Simulation summary

| formula | space group | case | method | remark | result | measured |
|---|---|---|---|---|---|---|
| Co4WNb | F-43m, no. 216 | - | SevenNet-0 (machine-learned potential) | - | cell volume per atom 12 Å³/atom | - |
| TaHfC2 | R-3m, no. 166 | - | PBEsol | - | cell volume per atom 12 Å³/atom | - |
| ZnSiN2 | P3m1, no. 156 | - | PET-OMat-S (machine-learned potential) | - | G_VRH 89.94 GPa; Young's modulus E in the Hill approximation 227.6 GPa; elastic tensor component C11 291.2 GPa; elastic tensor component C12 109.7 GPa; elastic tensor component C13 75.29 GPa; elastic tensor component C33 352.2 GPa | - |
| Hf2CrN3 | C2/m | Immm order | PBE | - | electronic density of states near the Fermi level (within about 0.4 eV) 0.321 states/eV per atom; spin polarisation near the Fermi level -16.11 %; maximum local spin moment 2.247 μB | - |
| SnInAg9Au | Pm, no. 6 | - | vdW-DF-cx | - | electronic density of states near the Fermi level (within about 0.4 eV) 0.290 states/eV per atom | - |
| Sr2MgWO6 | I4/m | - | PBEsol | - | cell volume per atom 12 Å³/atom | - |
| Cs2TeI6 | Fm-3m | -1% uniaxial strain along [111] | PBEsol | without LO-TO splitting | highest-frequency Γ mode without LO–TO splitting 163 cm^-1 | - |
| AlCr6Si | Pm-3, no. 200 | - | SevenNet-l3i5 (machine-learned potential) | - | ΔE_f -0.3 eV atom⁻¹ | - |
| MoNb2N3 | P-6m2, no. 187 | +1.5% uniaxial strain along [1-100] | PBE | - | electronic density of states near the Fermi level (within about 0.4 eV) 0.375 states/eV per atom | - |
| TiSi2O6 | C222, no. 21 | - | LDA | - | computed energy gap 4.0 eV | - |
| Zn3MgO4 | R3m, no. 160 | - | r2SCAN0 | - | computed direct gap E_g,dir 3.844 eV | Mg0.25Zn0.75O (alloy, wurtzite, P63mc): band gap 3.8 eV (film, 300 K, optical absorption) |
| Sn8S3Se3Te2 | Pm, no. 6 | -3% uniaxial strain along [100] | optB88-vdW | - | cell volume per atom 30 Å³/atom | - |
| Si5Ge11 | P3m1, no. 156 | - | r2SCAN | - | cell volume per atom 22 Å³/atom | - |
| Cu6SbAsSe8 | Amm2, no. 38 | -0.75% biaxial strain in the (001) plane | PBEsol | - | electronic density of states near the Fermi level (within about 0.4 eV) 0.386 states/eV per atom; strain energy per atom 0.535 meV per atom; half-trace of the in-plane stress tensor (compression negative) -0.521 GPa | - |
| CuPt-ordered InGaSb2 | R3m | +2% uniaxial strain along [0001], other dimensions held | PET-OMAD-S (machine-learned potential) | - | strain energy per atom 3.423 meV per atom; stress along the uniaxial loading direction (positive for tension) 1.704 GPa | - |
| GePbC2 | R3m, no. 160 | - | PBE | - | electronic density of states near the Fermi level (within about 0.2 eV) 0.322 states/eV per atom; ⟨v_F⟩ 6.319 10⁵ m/s | - |
| A15 AuTa3 | - | -1.5% biaxial strain in the (110) plane | WC | - | electronic density of states near the Fermi level (within about 0.2 eV) 1.334 states/eV per atom | - |
| Ni3Co2Si10 | I4/mmm, no. 139 | -0.75% biaxial strain in the (001) plane | GFN1-xTB (tight binding) | - | cell volume per atom 14 Å³/atom | - |
| Lu2GaScO6 | P-6m2 | +1.5% uniaxial strain along [1-100] | vdW-DF2 | - | computed energy gap 2.9 eV | - |
| ZrSiTe | P4/nmm | +1% biaxial strain in the (100) plane, other dimensions held | r2SCAN+rVV10 | - | strain energy per atom 1.874 meV per atom; half-trace of the in-plane stress tensor (compression negative) 1.333 GPa | - |
| Zn3Mn | P4/mmm, no. 123 | - | PBEsol | - | magnetic moment per atom 0.0 μB/atom | - |
| V4Ho9B | Cmcm, no. 63 | - | PBE | - | lattice parameter along the a axis 9.034 angstrom; cell length b 15.75 angstrom; lattice constant c 9.418 angstrom | - |
| Sn2Ge5Si | P3m1, no. 156 | -2.4% biaxial strain in the (0001) plane, other dimensions held | SevenNet-l3i5 (machine-learned potential) | - | strain energy per atom 11.72 meV per atom; half-trace of the in-plane stress tensor (compression negative) -3.191 GPa | - |
| TaRu2IrO8 | Imm2 | at 10 GPa | r2SCAN | - | electronic density of states near the Fermi level (within about 0.4 eV) 0.442 states/eV per atom | - |
| GeF2 | Pnma, no. 62 | +3% biaxial strain in the (010) plane | PBE+D3(BJ) | - | strain energy per atom 0.769 meV per atom; half-trace of the in-plane stress tensor (compression negative) 0.692 GPa | - |
| beta-brass (ZnCu) | Pm-3m, no. 221 | -3.6% biaxial strain in the (110) plane | vdW-DF-cx | - | electronic density of states near the Fermi level (within about 0.2 eV) 0.232 states/eV per atom; ⟨v_F⟩ 13.38 10⁵ m/s; strain energy per atom 34.37 meV per atom; half-trace of the in-plane stress tensor (compression negative) -13.73 GPa | - |
| Sn2GeSi | P3m1, no. 156 | - | PBE | - | cell volume per atom 29 Å³/atom | - |
| YLiF4 | R-3m, no. 166 | - | WC | doubtful | harmonic average of the effective mass of holes over crystal directions 5.027 m_e | - |
| Bi2Sb2SeTe5 | Cm, no. 8 | - | HSE06@PBE | - | computed direct gap E_g,dir 0.332 eV | - |
| Ge3Si3N8 | Imm2, no. 44 | -1.5% biaxial strain in the (001) plane | HSE06@PBE | - | computed direct gap E_g,dir 3.574 eV | - |
| Al2InAs3 | P3m1, no. 156 | -1% biaxial strain in the (0001) plane | r2SCAN | - | lattice parameter along the a axis 4.071 angstrom; lattice constant c 10.15 angstrom; calculated density 4.487 g/cc; mean nearest-neighbour distance 2.475 angstrom; shortest bond length from In to its first coordination sphere 2.568 angstrom; maximum first-shell bond length around indium 2.635 angstrom | - |
| ZnPtGd4 | F-43m, no. 216 | - | PBE+U | - | cell volume per atom 27 Å³/atom | - |